DFT results

Task: estimate the rigid-ion Morse (force field) result for MgO$_3$Zr (Cm) (biaxial ε$_∥$ = -1.2%, (001) plane).
Answer: V/N 12 Å³ per atom

Q: What does rVV10 give for PdTe$_2$ (Pa$\bar{3}$)?
A: The V/N is 26 Å³ per atom.
As measured, PdTe2 (P-3m1) has a volume of 23.90 Å³/atom (113 K, diffraction).

Task: estimate the PBE+U result for CrMg$_6$Ni$_3$O$_{12}$ (R32).
Answer: V/N 10 Å³ per atom

Q: What does PBEsol give for Ba$_3$HfO$_9$Sn$_2$ (P4/mmm) (-1% strain applied along the [110] axis)?
A: The V/N is 14 Å³ per atom.

Task: estimate the SevenNet-l3i5 (machine-learned potential) result for MgO$_5$Ti$_2$ (Cmc2$_1$).
Answer: V/N 12 Å³ per atom
As measured, MgO5Ti2 (Cmcm) has a volume of 11.37 Å³/atom (diffraction).

Task: estimate the PBE result for CIn$_2$Pt$_{10}$S (Pmmm) (6 GPa).
Answer: V/N 15 Å³ per atom

Task: estimate the PBEsol result for ilmenite-type MnO$_3$Sn (2.5 GPa).
Answer: V/N 12 Å³ per atom
Experiment gives MnO3Sn (R-3) at ambient pressure a volume of 12.02 Å³/atom (diffraction).

Q: What does PBE give for CaZrO3 (P3m1) (+2% biaxial strain in the (0001) plane)?
A: The V/N is 13 Å³ per atom.
Experimentally, unstrained CaZrO3 (Pm-3m) has a volume of 12.99 Å³/atom (diffraction).

Task: estimate the PET-OMat-S (machine-learned potential) result for Co$_2$Ni$_3$Si$_{10}$ (I4/mmm) (biaxial ε$_∥$ = -3%, (001) plane).
Answer: V/N 13 Å³ per atom

Q: What does PET-MAD-S 1.6 (machine-learned potential) give for N$_4$Nb$_2$TaZr (Pmm2) (biaxial ε$_∥$ = -2%, (001) plane)?
A: The V/N is 11 Å³ per atom.

Task: estimate the LDA result for Ga2Al2P3As (Amm2).
Answer: V/N 20 Å³ per atom

Task: estimate the PET-MAD-S 1.6 (machine-learned potential) result for CN$_2$Nb$_3$ (P$\bar{3}$m1) (biaxial ε$_∥$ = -1.2%, (0001) plane).
Answer: V/N 11 Å³ per atom

Q: What does PBE give for rutile TiO2 (P42/mnm)?
A: The V/N is 11 Å³ per atom.
Experimentally, TiO2 (P42/mnm) has a volume of 10.39 Å³/atom (300 K, diffraction).

Task: estimate the PBE result for Cu$_3$Ni$_2$ (C2/m) (biaxial ε$_∥$ = +1.2%, (001) plane).
Answer: V/N 12 Å³ per atom

Q: What does MACE-MPA-0 (machine-learned potential) give for CuO$_2$Sn (P4/nmm)?
A: The V/N is 16 Å³ per atom.

Q: What does r2SCAN+rVV10 give for fcc Ir (Fm-3m)?
A: The V/N is 14 Å³ per atom.
As measured, it has a volume of 14.15 Å³/atom (diffraction).